First-principles data

PBE gives a (100)-oriented surface of In₂Ga₂AlAs₅ in Imm2 (thickness t = 8.2 Å) an ionisation energy of 4.8 eV. rSCAN gives a (112̄0)-oriented surface of PbMgSSe in R3m (thickness t = 8.0 Å) an ionisation energy of 5.3 eV. PBE gives GaAl3N4 in P-43m a computed width of the largest electronic gap close to EF of 3.463 eV and a computed energy gap between occupied and unoccupied states of 3.463 eV. In experiments on Al0.75Ga0.25N (alloy, wurtzite, P63mc), the band gap is 5.25 eV (film, 300 K, deep-UV photoluminescence). PBE gives Al substituting for Ge in Ti2CGe MAX phase in P63/mmc (25% Al) a N(E) within ~0.4 eV of EF of 0.409 states/eV per atom. PBEsol predicts that substitutional O on the S site (site 4 of 4) in aktashite (Cu₆Hg₃As₄S₁₂) (substituted fraction x = 1/12) has a ΔE_sub of -0.6 eV. mBJ predicts that substitutional N on the O site (3-fold site) in baddeleyite-type hafnium oxide (12.5% N doping) (remark: doubtful) has a computed width of the largest electronic gap close to EF of 3.179 eV. In experiments on undoped HfO2 (P21/c), the band gap is 5.9 eV. r²SCAN predicts that a sheet of GeSb₂Se₂Te₂ in R3m (2-layer) (remark: doubtful) has an electron affinity of 4.6 eV. PBEsol predicts that the neutral C self-interstitial in cubic diamond (carbon) (32 atoms/cell) has a net magnetic moment of the simulation cell (spin only) of 2 μ_B and a maximum site-projected spin moment of 0.279 μ_B.